Calculated properties

Within r²SCAN+D3(BJ)-ATM, LaHfTaO6 [P4_2nm] (remark: without LO-TO splitting) is found to have a highest-frequency Γ mode without LO–TO splitting of 822 1/cm.
rhombohedral KNbO3 [R3m] (-2% biaxial strain in the (11-20) plane) was studied in r²SCAN+D3(BJ) (remark: without LO-TO splitting), where its highest-frequency Γ mode without LO–TO splitting equals 578 1/cm. Experimentally, unstrained KNbO3 (R3m) has a highest zone-centre phonon of 600 cm⁻¹ (A1(TO) frequency).
ScRhCu2 [P4/mmm] was studied in DFT (PBEsol) (remark: without LO-TO splitting), where its highest-frequency Γ mode without LO–TO splitting equals 262 1/cm.
Within PET-OMAD-S (machine-learned potential), L21 YPd2Sn (at 2.5 GPa) (remark: without LO-TO splitting) is found to have a highest-frequency Γ mode without LO–TO splitting of 181 1/cm.
ScCuSi [P6_3/mmc] ((0001)-plane biaxial strain: +0.8%) was studied in PET-MAD-S 1.6 (machine-learned potential) (remark: without LO-TO splitting), where its highest-frequency Γ mode without LO–TO splitting equals 353 1/cm.
AlB3As4 [R3m] (at 4 GPa) was studied in DFT (PBEsol) (remark: without LO-TO splitting), where its highest-frequency Γ mode without LO–TO splitting equals 695 1/cm.
Within DFT (PBEsol), In4PAsSb2 [R3m] (at 2 GPa) (remark: without LO-TO splitting) is found to have a highest-frequency Γ mode without LO–TO splitting of 303 1/cm.
NbPd2Pt [P4/mmm] was studied in DFT (PBEsol) (remark: without LO-TO splitting), where its highest-frequency Γ mode without LO–TO splitting equals 203 1/cm.
SnMoS4 [Cm] was studied in rVV10 (remark: without LO-TO splitting), where its highest-frequency Γ mode without LO–TO splitting equals 358 1/cm.
Within rev-vdW-DF2, h-boron nitride (remark: doubtful: the differences between the cells may be largely numerical noise or rounding; without LO-TO splitting) is found to have a highest-frequency Γ mode without LO–TO splitting of 1353 1/cm. As measured, it has a highest zone-centre phonon of 1367 cm⁻¹ (hexagonal, AA' stacking, infrared spectroscopy).
Cd4ZnTe5 [Imm2] was studied in Stillinger-Weber (force field) (remark: without LO-TO splitting), where its highest-frequency Γ mode without LO–TO splitting equals 257 1/cm.
Within EAM (force field), WMoPd4 [P4/mmm] (remark: without LO-TO splitting) is found to have a highest-frequency Γ mode without LO–TO splitting of 198 1/cm.
Ni6SnSb [P-6m2] was studied in vdW-DF2 (remark: without LO-TO splitting), where its highest-frequency Γ mode without LO–TO splitting equals 213 1/cm.
hafnium titanate [P-42_1m] was studied in DFT (PBEsol) (remark: without LO-TO splitting), where its highest-frequency Γ mode without LO–TO splitting equals 794 1/cm.
SnGeHfO6 [P312] was studied in DFT (PBEsol) (remark: without LO-TO splitting), where its highest-frequency Γ mode without LO–TO splitting equals 704 1/cm.
KRbNaBiF6 [F-43m] was studied in DFT (PBEsol) (remark: without LO-TO splitting), where its highest-frequency Γ mode without LO–TO splitting equals 481 1/cm.